Calculated properties

formula	space group	system	method	remark	formation energy [eV per atom]	measured
Ta2Nb5	I4/mmm	-	hybrid DFT (HSE06)	doubtful: it includes the strain energy of another functional's geometry	0.00	-
AlGa₃P₂Sb₂	Pmm2	-	rev-vdW-DF2	-	-0.23	-
Al2Se3	I41md	-	DFT (r2SCAN)	-	-1.00	Al2Se3 (Cc): formation enthalpy -566.8 kJ/mol (powder, 298 K, tabulated standard enthalpy of formation)
Mo₂Se₆V	Cm	-	hybrid DFT (HSE06)	doubtful: it includes the strain energy of another functional's geometry	-0.73	-
GaTiZn	P6₃/mmc	-	DFT (r2SCAN)	-	-0.39	-
Al₄AuSc₅	P4/mmm	-	PET-OMAD-S (machine-learned potential)	-	-0.54	-
CaRu₄Y₅	P4/mmm	-	hybrid DFT (HSE06)	doubtful: it includes the strain energy of another functional's geometry	-0.38	-
CdInLiSe₃	Cm	-	hybrid DFT (HSE06)	-	-0.92	-
CuPt₃Y₂	P6₃/mmc	-	SevenNet-l3i5 (machine-learned potential)	-	-0.97	-
ordered W₀.₆Mo₀.₄S₂	Cm	two-dimensional crystal, layer count 1	DFT (LDA)	doubtful: it includes the strain energy of another functional's geometry	-1.09	-
ZrPt2Se4Te2	Cm	sheet, 1 layer	DFT (LDA)	doubtful: it includes the strain energy of another functional's geometry	-0.55	-
Cl₂GeY₂	P3̄m1	-	DFT (LDA)	doubtful: it includes the strain energy of another functional's geometry	-1.82	-
AgPd₂Y₄	R3̄m	-	DFT (r2SCAN)	-	-0.57	-
AgHg₂S₄Tl	I4̄2m	-	r2SCAN+SOC	-	-0.24	-
CoSc₂Si₂	P4/mbm	-	MACE-MPA-0 (machine-learned potential)	-	-0.75	-
Al₂SrTe₄	P4/nbm	-	DFT (LDA)	doubtful: it includes the strain energy of another functional's geometry	-0.85	-